Calculated properties

With r2SCAN0, we obtain for wurtzite AsIn [P63mc] a volume of 28 A^3/atom. Measurements on AsIn (F-43m) find a volume of 27.79 Å³/atom (diffraction).

With MS-B86bl, we obtain for Al2Ru3Ti [Cmmm] a mean density of states in a window of roughly ±0.4 eV centred on EF of 0.680 states/eV per atom.

With PBEsol, we obtain for Al2Cr5Mo [P-4m2] a ΔHf of -0.1 eV atom⁻¹.

Calculations on NiW4 [I4/m] with optPBE-vdW (remark: doubtful: it includes the strain energy of another functional's geometry) yield a ΔHf of 0.2 eV atom⁻¹.

Calculations on CoGe4La2PdSi2 [P4mm] ((2,2) superlattice) with r²SCAN yield a volume of 19 A^3/atom.

Calculations on Ag2AsCaPSr [P3m1] ((1,1) superlattice) with LDA (remark: doubtful: this method may have relaxed the cell to another structure than the given one) yield a volume of 21 A^3/atom.

Calculations on MoRh2W [P4/mmm] with PET-OMat-S (machine-learned potential) yield a bulk modulus of 270 GPa.

Calculations on AlBe4Co [F-43m] with HSE06 yield a ΔHf of -0.3 eV atom⁻¹.

With PBEsol, we obtain for BrClH2O2PbSr [P3m1] ((2,2) superlattice) a ΔHf of -1.7 eV atom⁻¹.

Calculations on CoSiV [P63/mmc] with LDA (remark: doubtful: it includes the strain energy of another functional's geometry) yield a ΔHf of -0.6 eV atom⁻¹.

With PBEsol+DMFT, we obtain for Co2FeZn [Fm-3m] a maximum dynamically screened moment of a d shell in the paramagnetic state of 2.443 Bohr magnetons and an instantaneous d-shell moment (maximum over sites) of 2.677 Bohr magnetons.

Calculations on CoFeGeRu [R-3m] ((2,2) superlattice) with PBEsol yield a volume of 12 A^3/atom.

Calculations on KAlSb [C2/m] with r²SCAN yield an orientationally averaged effective hole mass (harmonic average) of 0.465 m_e.

With SevenNet-l3i5 (machine-learned potential), we obtain for Sc2Hf4AsP [Amm2] (1 + 1 superlattice) a volume of 20 A^3/atom.

Calculations on HfNbSi [Ima2] with PBEsol yield a ΔHf of -0.7 eV atom⁻¹.

With GFN1-xTB (tight binding), we obtain for NbMoSe4 [R3m] (1 + 1 superlattice) a mean density of states in a window of roughly ±0.4 eV centred on EF of 0.531 states/eV per atom.

Calculations on AlGaSSe [P3m1] with rev-vdW-DF2 yield a ΔHf of -0.8 eV atom⁻¹.

Calculations on AgAuTi2 [P2/m] ((2,2) superlattice) with HISS yield a calculated energy band gap of 0.0 eV.

Calculations on Nd2InAl [P4/mmm] with r²SCAN yield a mean density of states in a window of roughly ±0.4 eV centred on EF of 1.213 states/eV per atom, an electron spin polarization in an energy window around EF of 51.26 % and a maximum site-projected spin moment of 3.383 Bohr magnetons.

With MACE-MPA-0 (machine-learned potential), we obtain for Co4Rh [I4/m] a ΔHf of 0.0 eV atom⁻¹.

With PBEsol, we obtain for CrAs2 [P63/mmc] a calculated energy band gap of 0.0 eV.

With AM05, we obtain for AlCu2GaO4 [P2/m] ((1,1) superlattice) an average electron effective mass of 0.57 m_e.

Calculations on SeSnTeZn [P3m1] with HSE06 (remark: doubtful: it includes the strain energy of another functional's geometry) yield a ΔHf of -0.4 eV atom⁻¹.

With HSE06, we obtain for AuFeGa2 [Pmma] (remark: doubtful: it includes the strain energy of another functional's geometry) a ΔHf of 0.0 eV atom⁻¹.

Calculations on Ni3Li [Pm-3m] with LDA (remark: doubtful: it includes the strain energy of another functional's geometry) yield a ΔHf of 0.1 eV atom⁻¹.

Calculations on AuWZr2 [P4/mmm] with rev-vdW-DF2 yield a ΔHf of -0.3 eV atom⁻¹.

Calculations on TiV2MoN2 [Imm2] with PBEsol yield a ΔHf of -1.0 eV atom⁻¹.

Calculations on CrTi10V [P-62m] ((1,1) superlattice) with PBEsol yield a mean density of states in a window of roughly ±0.4 eV centred on EF of 1.414 states/eV per atom, an electron spin polarization in an energy window around EF of 8.11 % and a maximum site-projected spin moment of 1.774 Bohr magnetons.

With MS-B86bl, we obtain for Ta4VW [Pmmm] ((1,1) superlattice) a mean density of states in a window of roughly ±0.4 eV centred on EF of 1.232 states/eV per atom.

Calculations on Cu4GeS2SnTe4 [Pmm2] ((1,1) superlattice) with r²SCAN yield a mean density of states in a window of roughly ±0.4 eV centred on EF of 0.272 states/eV per atom.

Calculations on TiGeO4 [I41/amd] with MACE-MPA-0 (machine-learned potential) yield a ΔHf of -2.3 eV atom⁻¹.

With PET-MAD-S 1.6 (machine-learned potential), we obtain for F2SSeY2 [P2/m] ((1,1) superlattice) a bulk modulus of 68 GPa.